Calculated properties

1. Cd4TeS3 (I-42m): DFT (r2SCAN) mean atomic volume 28 Å3/atom
2. Sc₂OsSn (No. 123): DFT (r2SCAN) mean atomic volume 20 Å3/atom
3. Co14Ni (P42/mnm), no spin: DFT (r2SCAN) mean atomic volume 10 Å3/atom
4. YNiGa₂ (No. 63): DFT (r2SCAN) mean atomic volume 17 Å3/atom [experimental value: volume 17.18 Å³/atom (diffraction)]
5. KGaTe₂ (No. 43): DFT (r2SCAN) mean atomic volume 37 Å3/atom
6. ordered In₁.₅Ga₀.₅O₃ (No. 206): DFT (r2SCAN) mean atomic volume 12 Å3/atom
7. NiSn₇Ge₁₆O₄₈ (No. 5): DFT (r2SCAN) mean atomic volume 13 Å3/atom
8. YMg4Rh (Pmma): r2SCAN+rVV10 mean atomic volume 22 Å3/atom
9. ZrTiC (No. 160): DFT (r2SCAN) mean atomic volume 15 Å3/atom
10. Rb₂Zn₃SiAs₄ (No. 21): r2SCAN+rVV10 mean atomic volume 24 Å3/atom
11. Hf₄Cd₄InAl (No. 65), treated as non-magnetic: r2SCAN+rVV10 mean atomic volume 20 Å3/atom
12. Sc₅Zr₅Ga₆ (No. 38): DFT (r2SCAN) mean atomic volume 20 Å3/atom